Calculated properties

WC gives ZrAuCuZn [#216] a volume of 16.1 Å³ per atom.
PET-MAD-S 1.6 (machine-learned potential) gives Mg₂Cd₃ZnTe₆ [#115] a volume of 33.5 Å³ per atom.
r²SCAN gives Li3TaO4 [C2/m] (-2% biaxial strain in the (001) plane) a volume of 9.0 Å³ per atom. As measured, unstrained Li3TaO4 (C2/c) has a volume of 9.43 Å³/atom (293 K, diffraction).
r²SCAN+rVV10 predicts that Co₅Ge [#10] has a volume of 11.2 Å³ per atom.